formula	space group	case	functional	remark	result	measured
ordered Cd0.75Hg0.25Te	R3m, No. 160	-	DFT-HSE06	-	computed min. direct gap 0.918 eV	Cd0.75Hg0.25Te (alloy, F-43m): optical gap 1.03 eV (film, electrodeposited, annealed at 300 C, optical absorption)
chalcopyrite CuAlTe2	-	under 1.5 GPa	WC	-	computed min. direct gap 1.248 eV	CuAlTe2 (I-42d) at ambient pressure: band gap 2.06 eV
ordered Cd0.5Zn0.5Se	P3m1, No. 156	-	optB88-vdW	-	computed min. direct gap 0.582 eV	Cd0.5Zn0.5Se (alloy, F-43m): band gap 2.1 eV (experimental value quoted from Adachi's 2009 compilation)
ordered GaP0.8Sb0.2	I-4, No. 82	lattice fixed to that of In5P4Sb	PBEsol0	-	computed min. direct gap 0.803 eV	-
Bi2VSbO8	I-4	-	mBEEF	-	computed min. direct gap 2.690 eV	-
K4ZnSb2	R-3m, No. 166	(10-10) biaxial strain, ε = +1%	DFT-HSE06	-	computed min. direct gap 1.436 eV; ΔE vs. the undeformed cell 0.854 meV atom⁻¹; ⟨σ_∥⟩ (tension positive) 0.304 GPa	-
RbKZnO2	I4mm, No. 107	-	DFT-HSE06	-	computed min. direct gap 3.397 eV	-
GaAl3N3P	Amm2	at 15 GPa	DFT-HSE06	-	computed min. direct gap 0.295 eV	-
Mg3BN3	P4/mmm, No. 123	under biaxial strain of -3% in the (001) plane, other dimensions fixed	N12-SX	-	computed min. direct gap 1.881 eV	-
m-LaNbO4	-	-	DFT-HSE06	-	computed min. direct gap 5.348 eV	band gap 4.35 eV (monoclinic fergusonite, powder, UV-vis diffuse reflectance)
ordered BeMgSe0.5Te1.5	R3m, No. 160	-	DD-RSH-CAM	-	computed min. direct gap 3.499 eV	-
MgCd4O5	I-4	-1.5% uniaxial strain along [001]	r2SCAN+D4	-	computed min. direct gap 0.703 eV	-
B2AsSb	P-4m2, No. 115	shear strain of +1.5% between the [100] and [001] directions	DFT-HSE06	-	computed min. direct gap 1.471 eV; ΔE vs. the undeformed cell 1.433 meV atom⁻¹; τ_shear 1.952 GPa	-
CaCu2SiTe4	I-42m, No. 121	-	evGW0@r2SCAN	doubtful: the k-mesh, or the interpolation on it, may be too coarse	computed min. direct gap 2.016 eV	-
Cs2RbRhCl6	Fm-3m, No. 225	shear strain of +4.5% between the [110] and [001] directions	DFT-HSE06	-	computed min. direct gap 3.503 eV	-
NaBrF2	P6_3/mmc, No. 194	under 8 GPa	evGW0@PBEsol	-	computed min. direct gap 4.766 eV	-
ZrAuIn	F-43m, No. 216	lattice fixed to that of TiAuIn	SCAN	-	computed min. direct gap 1.014 eV	-
ScZnAlO4	R3m, No. 160	-	DFT-PBEsol	-	computed min. direct gap 3.195 eV	-
Sc6InN7	R-3, No. 148	-	DFT-HSE06	-	computed min. direct gap 2.579 eV	-
Mg3VO4	P2/c	-2.4% biaxial strain in the (100) plane	DFT-HSE06	-	computed min. direct gap 3.640 eV; largest on-site spin moment 2.305 Bohr magnetons; ⟨σ_∥⟩ (tension positive) -9.858 GPa	-
LaThN2I	P2_1/m, No. 11	under 2 GPa	rSCAN	-	computed min. direct gap 2.607 eV	-
Mg2SnSiP4	I-4	-	DFT-HSE06	-	computed min. direct gap 2.329 eV	-
RbLuTe2	P6_3/mmc, No. 194	-	DD-PBE0	-	computed min. direct gap 3.028 eV	-
Ba3CaTe4	Cmmm	+2% biaxial strain in the (001) plane, other dimensions held	r2SCAN0	-	computed min. direct gap 3.235 eV	-
Au2ZnSiS4	I-4, No. 82	-	LC-ωPBE	-	computed min. direct gap 6.845 eV	-
LuBrI2	P2_1/m, No. 11	(010) biaxial strain, ε = -0.75%	r2SCAN0	-	computed min. direct gap 4.499 eV	-
Cs2TiSe3	Cmcm, No. 63	(010) biaxial strain, ε = -1%	AM05	-	computed min. direct gap 0.827 eV	-
HP3-SiS2	-	under biaxial strain of +1.6% in the (110) plane, other dimensions fixed	DFT (LDA)	-	computed min. direct gap 2.677 eV	-
K2CdBr2Cl2	C2/m, No. 12	-	DFT-HSE06	-	computed min. direct gap 4.741 eV	-
ordered AlSBr0.25Cl0.25I0.5	P1, No. 1	-	evGW0@PBEsol	-	computed min. direct gap 3.823 eV	-
Ti4Ni4In2BiSb	I-4, No. 82	(001) biaxial strain, ε = -1.5%	SOGGA11	-	computed min. direct gap 0.367 eV	-
InGaAl2N4	P3m1	-	DFT-HSE06	-	computed min. direct gap 2.310 eV	-